Calculations on HfTa₃N₄ (P4/mmm) with MACE-MPA-0 (machine-learned potential) yield an E_f of -1.17 eV atom⁻¹.
With PBEsol, we obtain for MgHg₅S₆ (P3m1) an E_f of -0.38 eV atom⁻¹.
With PBEsol, we obtain for GaAlP₂ (R3m) ((0001)-plane biaxial strain: +3.6%) an elastic strain energy of 28.93 meV per atom and an average of the two in-plane principal stresses (tension taken as positive) of 6.090 GPa.
Calculations on Ag₂Y (Fd-3m) with r2SCAN yield a V/N of 21.4 Å^3/atom.
With rev-vdW-DF2, we obtain for TaNbP₂ (Imm2) an arithmetic mean of the Voigt and Reuss shear moduli of 114.5 GPa and a Hill Young's modulus EH of 288.2 GPa.
With EAM (force field), we obtain for TiAl (titanium aluminide) (P-6m2) ((0001) in-plane biaxial strain of +2%, no out-of-plane cell relaxation) a lowest Γ-point phonon frequency excluding acoustic modes (imaginary reported as negative) of 165.7 cm⁻¹.
Calculations on SnVS₂Se₂ (P-6m2) with PET-OMat-S (machine-learned potential) (remark: doubtful: it includes the strain energy of another functional's geometry) yield an E_f of -0.29 eV atom⁻¹.
With PBEsol, we obtain for SrTi₂B₂O₇ (R32) (under uniaxial strain of +1.5% in the [11-20] direction) a length of lattice vector a of 5.094 Å, a lattice constant c of 24.83 Å, a density of 2.800 g/cm3, a ⟨dNN⟩ of 1.585 Å, a shortest bond length from Ti to its first coordination sphere of 1.811 Å and a distance from Ti to its farthest first-shell neighbor of 1.951 Å.
With revPBE, we obtain for CaTiAsBr (Pmm2) (constrained to the CaTiAsI lattice) a mean Fermi velocity ⟨vF⟩ of 2.047 10⁵ m/s and a largest local magnetic moment (spin contribution) of 1.750 μB.
With PET-MAD-S 1.6 (machine-learned potential), we obtain for Li₂AuSn (F-43m) a lowest Γ-point phonon frequency excluding acoustic modes (imaginary reported as negative) of 112.1 cm⁻¹.
Calculations on Sc₅AlN₆ (P31m) with PBEsol yield a harmonic average of the effective mass of holes over crystal directions of 0.361 mₑ, an arithmetic mean of the Voigt and Reuss shear moduli of 70.04 GPa, a Hill Young's modulus EH of 184.9 GPa, an elastic constant C11 of 240.3 GPa and an elastic constant C12 of 178.2 GPa.
Calculations on Ag2Hg (P6/mmm) with PBEsol yield an electronic density of states near the Fermi level (within about 0.2 eV) of 0.327 states/eV per atom.
With PET-OMat-S (machine-learned potential), we obtain for TiHfGe₂Si₂ (C2) an E_f of -0.43 eV atom⁻¹.
Calculations on LuTlNi6O8 (Pm-3) with PBE+U yield a magnetic moment of 0.59 μB/atom.
With PBE, we obtain for cubic perovskite PbSnO3 (Pm-3m) (remark: doubtful) a theoretical energy gap of 0.94 eV. In the lab, PbSnO3 (Fd-3m) shows a band gap of 2.8 eV (powder, UV-vis diffuse reflectance).
Calculations on InB₅P₆ (Amm2) with r²SCAN+rVV10 yield a V/N of 17.7 Å^3/atom.